First-principles data

* BiPd4Pt4 [I4/mmm], (1 0 0) slab, film 12.7 angstroms in thickness: MACE-MPA-0 (machine-learned potential) surface energy 1.56 J/m²
* MgAuP [P3m1], (11-20) surface, 8.2 Å film: DFT-HSE06 (remark: doubtful: this k-mesh is coarse for a metal) ionization energy 4.54 eV
* CSc2 [P-3m1], (11-20) slab, film 9.9 angstroms in thickness: DFT-r2SCAN mean distance to the nearest neighbour 2.179 Å, distance between the film's outermost nuclei 8.165 Å, shortest distance between two atoms 2.114 Å
* CuP3Si2 [Cm], Ge atom occupying a P lattice site (GeP) (next to 2 Cu and 2 Si), substituted fraction x = 1/15: DFT-r2SCAN lattice constant a 6.463 Å, lattice constant b 11.12 Å, lattice constant c 3.639 Å, mean distance from the doped site to its 4 nearest neighbours 2.334 Å, change in volume per atom 0.947 %
* AlFe3 [I4/mmm], Ga atom occupying an Al lattice site (GaAl), substituted fraction x = 1/8: DFT-PBEsol density of states within about 0.4 eV of the Fermi level 1.006 states/eV per atom, spin polarisation near the Fermi level -24.85 %, net spin moment of the cell 45.99 μB, largest spin moment on one atom 2.373 μB
* AsNbO4 [P-1], Ni atom occupying an As lattice site (NiAs), substituted fraction x = 1/6: r2SCAN+rVV10 net spin moment of the cell 3 μB, largest spin moment on one atom 1.660 μB
* Ba2O7V2 [C2/m], (1 1 0) slab, film 6.2 angstroms in thickness: GW (G0W0@r2SCAN) (remark: doubtful) calculated band gap 6.58 eV; vs observed: bulk Ba2O7V2 (P-1): band gap 3.09 eV (powder, UV-visible absorption edge)
* Cu2GeS2Te [Imm2], (1 0 0) slab, film 7.8 angstroms in thickness: DFT-HSE06 (remark: doubtful: it includes the strain energy of another functional's geometry) surface energy 0.31 J/m²
* GeO6Ti2 [C2/c], (0 0 1) slab, film 10.1 angstroms in thickness: DFT-HSE06 calculated band gap 4.58 eV
* Al4InP3Sb2 [Cm], As atom occupying a P lattice site (AsP) (site 3 of 3), substituted fraction x = 1/9: DFT-r2SCAN substitution energy 0.13 eV
* AlCaOY2 [P4/mmm], neutral Y-on-Al antisite defect (YAl), 30 atoms/cell: DFT-HSE06 density of states within about 0.4 eV of the Fermi level 0.494 states/eV per atom
* ordered Cs1.5K0.5S [P-4m2]: AM05 calculated widest gap near the Fermi level 2.000 eV, calculated gap between filled and empty levels 2.000 eV
* MgNiIn [Pnma]: DFT-r2SCAN volume 18.8 Å³ per atom
* IrRh4Sb3Sr2 [P-4m2], neutral vacant Sb site (VSb) (5-fold site), 30 atoms/cell: DFT-HSE06 density of states within about 0.4 eV of the Fermi level 0.471 states/eV per atom
* CaMgCo3O8 [Cm]: DFT-PBEsol density of states within about 0.4 eV of the Fermi level 0.562 states/eV per atom, spin polarisation near the Fermi level -62.85 %, largest spin moment on one atom 0.736 μB, energy of mixing from Ca2Co3O8 and Mg2Co3O8 in the C2/m structure 17.33 meV/atom
* Al3CuPd4 [P4/mmm]: DFT-PBEsol formation energy -0.76 eV per atom